Calculated properties

Calculations on BrF2 (space group P1) with HSE06 yield a calculated least direct gap of 4.15 eV.
Calculations on TaNb4Si2B (space group Fmmm) with PBE yield a volume of 15.3 Å³/atom.
With r2SCAN, we obtain for Ag₄GdK (space group #216) a density of 7.70 g/cm³, an energy above competing phases of 181 meV/atom, a cohesive energy of 2.68 eV/atom and a states at Fermi level of 0.65 per eV per atom.
With PBE, we obtain for Mn₅Rb₂S₆ (space group #22) a volume of 25.2 Å³/atom.
Calculations on In2Se2S (space group Cm) with DD-RSH-CAM with spin-orbit coupling yield a calculated band gap of 1.78 eV.
Calculations on CrAsO₄ (space group #14) with r2SCAN+U yield a shear modulus of 139 GPa and a Young's modulus of 348 GPa.
Calculations on RbLiO (space group Pnma) with r2SCAN+rVV10 yield a volume of 16.5 Å³/atom. Measurements on RbLiO (Pnma) find a volume of 17.11 Å³/atom (diffraction).
Calculations on Fe5F12 (space group Cmmm) with r2SCAN+U yield a calculated least direct gap of 1.20 eV.